Calculated properties

* HfThSi2O8 [I-4m2]: MACE-MPA-0 (machine-learned potential) mean atomic volume 12.4 Å³/atom
* Sc$_{2}$InN$_{3}$ [No. 12]: PBEsol mean atomic volume 11.7 Å³/atom
* LiNbO3-type manganese metastannate: PBEsol (remark: not the ground state) mean atomic volume 12.0 Å³/atom; vs lab value: MnSnO3 (R-3): volume = 12.02 Å³/atom (diffraction)
* Al$_{3}$InAs$_{4}$ [No. 215]: LDA mean atomic volume 23.5 Å³/atom
* SnTiO$_{4}$ [No. 149]: r²SCAN mean atomic volume 24.6 Å³/atom
* testibiopalladite (PdSbTe): PBE mean atomic volume 24.4 Å³/atom; vs lab value: volume = 23.27 Å³/atom (diffraction)
* Hg$_{2}$Al$_{3}$InSe$_{8}$ [No. 5]: PW91 mean atomic volume 27.7 Å³/atom
* NaLiH$_{4}$N$_{2}$ [No. 43]: r²SCAN mean atomic volume 9.3 Å³/atom